First-principles data

When Ba3(BO3)2 (space group R-3c) is calculated with r²SCAN, the volume is 16.1 Å^3/atom.
When triclinic Ni3IrAs4S4 (space group P1) is calculated with OFR2, the calculated bandgap is 0.00 eV.
We ran r²SCAN+rVV10 on spinel CuIr2S4 and found that its volume is 16.9 Å^3/atom. In experiments on it, the volume is 17.05 Å³/atom (295 K, diffraction).
When Ca7Mn16ZnAs16 (space group P3m1) is calculated with HSE, the calculated bandgap is 0.48 eV.
We ran r²SCAN+U on triclinic Fe11Cr(CO3)12 (space group P-1) and found that its net magnetic moment μ is 0.00 μB per atom.
We ran r²SCAN on trigonal ReTc3O(0001) (space group P-3m1) and found that its surface energy per unit area is 0.04 J/m^2.
When tetragonal Ca9ReO9 (space group P4/nmm) is calculated with GGA-PBEsol, the theoretical density is 4.47 g/cm³, the formation energy ΔEcp relative to the most competing phases is 73 meV/atom and the DOS at the Fermi level is 0.06 per eV per atom.
When monoclinic Ru3Ir2ZnSi4 (space group C2/m) is calculated with a learned potential, quasi-harmonic to first order, on a structure that the potential relaxed and DFT didn't, the direction-averaged linear CTE at room temperature (MLIP) is 8.8 10⁻⁶/K, the MLIP-predicted mean CLTE, 300 K to 1000 K is 9.4 10⁻⁶/K, the average Grüneisen parameter at room temperature from a machine-learning potential is 2.36 and the thermal pressure coefficient αK_T at room temperature (MLIP) is 6.95 MPa/K.
When Ti4Nb2SnB10S2 (space group P-6m2) is calculated with r²SCAN, the net magnetic moment μ is 0.00 μB per atom.
We ran r²SCAN on tetragonal Hf2ZrTi2Os5Ir5Al5 (space group I-4m2) and found that its theoretical density is 14.44 g/cm³, its formation energy ΔEcp relative to the most competing phases is 17 meV/atom and its cohesive energy Ec is 7.00 eV atom⁻¹.
When monoclinic La9Gd3OCl34 (space group Pm) is calculated with r²SCAN, the formation energy is -2.77 eV atom⁻¹.
When trigonal LiTlBaMg(PO4)2(SO4) (space group P-3) is calculated with r²SCAN+rVV10, the net magnetic moment μ is 0.00 μB per atom.
When tetragonal CaSiP2 (space group I-42d) is calculated with r²SCAN, the theoretical density is 2.50 g/cm³, the formation energy ΔEcp relative to the most competing phases is 28 meV/atom and the cohesive energy Ec is 4.18 eV atom⁻¹.
We ran HSE on K2Pb2O3 (space group I213) and found that its calculated smallest valence-to-conduction band separation at the same k-point is 2.36 eV.
We ran RPBE on orthorhombic La3Ge2Si(010) (space group Cmcm) (remark: on (010), with the saddle 0.06 eV below the gas) and found that its Ea(N2(g) dissociative adsorption, RPBE) is 0.00 eV.
When orthorhombic CuS (space group Cmcm) is calculated with r²SCAN, the calculated bandgap is 0.00 eV.